r2SCAN+D3(BJ) run on Cd₃N₂ in P3̄m1, trigonal finished: DOS within ~0.2 eV of EF = 0.085 states/eV per atom
rev-vdW-DF2 run on Ti2AgZnGa2 in P-6m2, at 12 GPa finished: V/N = 14.5 A^3/atom
DFT (r2SCAN) run on LiSc₂BiO₆ in R3, rhombohedral finished: cell length a = 5.374 Å, lattice parameter c = 14.53 Å, ρ_calc = 5.507 g/cc, mean nearest-neighbor separation = 2.067 Å, mean separation ⟨d⟩ between scandium and its 6 closest neighbors = 2.134 Å
DFT (PBEsol) run on Na₂ZnOTe in P4/mmm, tetragonal finished: enthalpy of formation = -0.95 eV/atom
SevenNet-l3i5 (machine-learned potential) run on In₂O₃ in P6₃/mmc, hexagonal, under 4 GPa pressure finished: V/N = 13.6 A^3/atom [measured: In2O3 (R-3c) at ambient pressure: volume 12.61 Å³/atom (diffraction)]
MACE-MPA-0 (machine-learned potential) run on GdGa₃O₆ in R3, rhombohedral finished: isotropic aggregate VS = 2.943 km/s, Debye temperature derived from elastic moduli = 440.1 K
HISS run on Hf₄C₂SbP in P6̄m2, hexagonal finished: computed energy band gap = 0.00 eV
PET-OMat-S (machine-learned potential) run on Zn2Ga2Sn2BiSb5 in C2 finished: V/N = 32.5 A^3/atom
Stillinger-Weber (force field) run on Cd4SeS2Te in Cm finished: Debye temperature derived from elastic moduli = 262.5 K
PBEsol+D3 run on SrMg₂Bi₂ in I4/mmm, tetragonal, -2% isotropic strain within the (001) plane finished: minimum optical phonon frequency ω_min at the Γ point (imaginary modes negative) = 64.27 cm^-1
DFT (r2SCAN) run on NbIrCo₂ in P4/mmm, tetragonal, +1.6% isotropic strain within the (110) plane finished: computed energy band gap = 0.00 eV
hybrid DFT (HSE06) run on YRhC2 in Amm2, +2% uniaxial strain along [010], other dimensions held finished: computed energy band gap = 0.00 eV
HISS run on PdGe₂ in Pnnm, orthorhombic finished: computed energy band gap = 0.00 eV
DFT (PBEsol) run on In₂TiF₆ in C2/m, monoclinic, under +1.5% shear between [001] and [010] (remark: doubtful) finished: computed energy band gap = 1.47 eV
DFT (r2SCAN) run on Na2AgAuTe2 in P-6m2 finished: enthalpy of formation = -0.62 eV/atom
DFT (r2SCAN) run on face-centered cubic Au, uniaxial strain ∥ [111]: +1.5%, transverse dimensions constant finished: mean nearest-neighbor separation = 2.916 Å, minimum first-shell distance around Au = 2.916 Å, d_max from Au to its first coordination shell = 2.945 Å
rVV10 run on ordered HgTeSe₁.₅S₀.₅ in Cm, monoclinic, -1.5% isotropic strain within the (001) plane (remark: without LO-TO splitting) finished: highest optical phonon frequency at Γ = 270 cm^-1
SG4 run on Ag₂SnF₆ in P3̄1m, trigonal (remark: doubtful) finished: static dielectric constant ε0 = 7.4
PET-MAD-S 1.6 (machine-learned potential) run on Ca₂Cu₃Si in R3̄m, rhombohedral finished: enthalpy of formation = -0.20 eV/atom
DFT (PBEsol) run on Ag₂FeInO₄ in C2/m, monoclinic finished: net magnetization = 0.00 Bohr magnetons per atom
DFT (r2SCAN) run on PtCu₂Al in Pmm2, orthorhombic finished: DOS within ~0.2 eV of EF = 0.318 states/eV per atom, average band velocity magnitude at EF = 7.558 10⁵ m/s, intraband plasma frequency ωp (isotropic average) = 6.636 eV, ρ0λ averaged over transport directions = 9.749 10⁻¹⁶ Ω m²
DFT (LDA) run on BiAsSe in C2/m, monoclinic, under 1 GPa pressure (remark: without LO-TO splitting) finished: highest optical phonon frequency at Γ = 207 cm^-1
PBEsol+SOC run on half-Heusler CoNbSb in F-43m finished: computed energy band gap = 0.00 eV
DFT (r2SCAN) run on K2NiF4-type Ca₂SiO₄, +1% isotropic strain within the (100) plane finished: computed minimum direct band gap = 5.652 eV
AM05 run on ordered In₀.₆Al₀.₄P₀.₂As₀.₈ in R3m, rhombohedral (remark: doubtful: it includes the strain energy of another functional's geometry) finished: enthalpy of formation = -0.27 eV/atom
LAK run on rock-salt HfN, uniaxial strain ∥ [111]: +1.2% finished: DOS within ~0.2 eV of EF = 0.300 states/eV per atom, average band velocity magnitude at EF = 10.89 10⁵ m/s
DFT (r2SCAN) run on Cd3HgTl4Cl4 in I-42m, -1.2% biaxial strain in the (001) plane finished: DOS within ~0.4 eV of EF = 0.108 states/eV per atom, E(ε) − E(0) = 1.203 meV atom⁻¹, avg. in-plane stress (+ = tension) = -0.510 GPa
hybrid DFT (HSE06) run on scheelite-type BaMoO4 in I41/a, +1.5% biaxial strain in the (001) plane, other dimensions held finished: computed minimum direct band gap = 5.563 eV [measured: unstrained BaMoO4 (scheelite, I41/a): optical gap 4.5 eV (powder, ball-milled 5 h at 500 rpm, crystallite size 24 nm, UV-Vis absorption)]
hybrid DFT (HSE06) run on TiNbZn₂ in P4/mmm, tetragonal, uniaxial strain ∥ [100]: +1% (remark: without LO-TO splitting) finished: highest optical phonon frequency at Γ = 288 cm^-1
PBEsol+D3(BJ) run on AsP₇ in P1, triclinic (remark: doubtful: it includes the strain energy of another functional's geometry) finished: enthalpy of formation = 0.08 eV/atom
DFT (PBEsol) run on WTi₂ZrC₄ in R3m, rhombohedral (remark: without LO-TO splitting) finished: highest optical phonon frequency at Γ = 713 cm^-1
HISS run on ZrTa₂C in Cmmm, orthorhombic, +2% isotropic strain within the (001) plane finished: computed energy band gap = 0.00 eV